Simulation summary

Within vdW-DF, hafnia (HfO2) (Pa-3) (cell parameters taken from PtO2) is found to have a theoretical band gap of 4.19 eV. When unstrained HfO2 (P21/c) is measured, the band gap is 5.9 eV. InRbAsH (P63mc) was studied in LDA, where its hole effective mass (harmonic mean over directions) equals 0.212 m0, its polycrystalline shear modulus in the Voigt-Reuss-Hill approximation equals 21.13 GPa, its polycrystalline Young's modulus (Hill) equals 52.62 GPa, its elastic constant C11 equals 73.98 GPa and its elastic constant C12 equals 30.85 GPa. SnTl2BeTe4 (Fmm2) was studied in PET-OMat-S (machine-learned potential) (remark: without LO-TO splitting), where its highest optical phonon frequency at Γ equals 389 1/cm. Within PBEsol0, Cs2LiTiCl6 (P-3m1) is found to have a magnetic moment of 0.10 μB/atom. Within MACE-MPA-0 (machine-learned potential), SnIn2P (P63/mmc) is found to have an average volume per atom of 25.4 Å³/atom. Within PBE0-1/3, AgCuY2Se4 (Pm) (+2.4% (001) biaxial strain) is found to have a theoretical minimum vertical band gap of 3.526 eV. C13H10N4Te5 (C2) was studied in r²SCAN+D3(BJ), where its average volume per atom equals 14.7 Å³/atom. Within GGA-PBEsol, K2Mg2SbBi (I-4m2) (remark: doubtful: two programs disagree under PBEsol) is found to have a hole effective mass (harmonic mean over directions) of 0.480 m0.